Computed values

When MnBr2 (CdI2 type, P-3m1) at ambient pressure is measured, the ordered moment is 5 μB (for Mn). At the WC level, manganese dibromide (space group No. 12) (pressurized to 1.5 GPa) shows a largest atomic spin magnetic moment of 4.261 Bohr magnetons.
When AgCrS2 (R3m) is measured, the ordered moment is 2.66 μB (for Cr, at 1.5 K, by neutron diffraction, on a powder). At the LDA+U level, silver chromium disulfide (space group No. 164) (fixed NaCrS2 cell) shows a largest atomic spin magnetic moment of 2.990 Bohr magnetons.
According to DFT-r2SCAN, MnCoBaF7 (space group No. 5) has a largest atomic spin magnetic moment of 3.840 Bohr magnetons.
According to PBE+U, VCaGe2O7 (space group No. 40) has a largest atomic spin magnetic moment of 1.070 Bohr magnetons.